Calculated properties

lithium gallium ditelluride (LiGaTe2), film with its surfaces parallel to the (11-20) planes, about 11 Å thick (on the ordered crystal's own axes); HSEsol; calculated energy gap: 1.35 eV
Cd2Zn2PbGeO8 (Pmm2, #25); HSE06; calculated energy gap: 1.50 eV
InGaAlAs3 (Pm, #6); revPBE+D3(BJ); calculated energy gap: 0.47 eV
CuPt-type In0.5Ga0.5P, (11-20)-oriented surface, 6.0 Å film; PBE0@PBE; calculated energy gap: 1.86 eV [lab value: bulk In0.5Ga0.5P (CuPt-ordered, R3m): band gap = 1.8 eV (298 K, spontaneously ordered sample, approximate value)]
layered hexagonal aluminium nitride, (11-20)-oriented surface, 6.6 Å film; HSE06; calculated energy gap: 3.08 eV [lab value: bulk AlN (P63mc): band gap = 6.1 eV]
PbMgSeTe (R3m, #160), (11-20)-oriented surface, 6.4 Å film; HSE06; calculated energy gap: 1.30 eV
Mg2AuCd (Fm-3m), (110) surface, 4.7 Å film; WC; calculated energy gap: 0.00 eV
Na3Ag2Cl5 (Immm, #71), (010)-oriented surface, 11.0 Å film; PBE+D3(BJ); calculated energy gap: 2.16 eV
ordered Cd0.5Zn0.5S (R3m, #160), (11-20)-oriented surface, 9.9 Å film; r2SCAN; calculated energy gap: 2.34 eV
potassium sulfhydrate (KHS) (P21/m, #11), (100)-oriented surface, 8.4 Å film; PBEsol; calculated energy gap: 3.00 eV
GaAl2Sb3 (P3m1, #156), (11-20)-oriented surface, 6.6 Å film; PBE+D3 (remark: doubtful: the gap is so narrow that the bands may be crossed or inverted); calculated energy gap: 0.07 eV
ZrTiO4 (I-4m2); PBEsol; calculated energy gap: 2.31 eV [lab value: ZrTiO4 (alloy, Pbcn): band gap = 3.65 eV (diffuse reflectance at room temperature)]